DFT results

| Compound | Space group | System | experiment | Functional | Result |
|---|---|---|---|---|---|
| tetragonal Sc₂NiIr₅B₂ (scandium nickel iridium boride) | P4/mbm, tetragonal | spin polarization neglected | - | r²SCAN | formation energy -0.74 eV/atom |
| alpha-TiNBr | - | - | - | r²SCAN+D4 | net magnetic moment 0.00 μB/atom |
| tetragonal Pd₂InBi₂ intermetallic | P4/mmm, tetragonal | - | - | r²SCAN | density 10.52 g/cm³; energy above competing phases 37 meV/atom; cohesive energy 3.35 eV/atom; states at Fermi level 0.29 per eV per atom |
| CsCl-type VMn | - | - | volume 12.19 Å³/atom (diffraction) | PBE | volume 11.8 Å³/atom |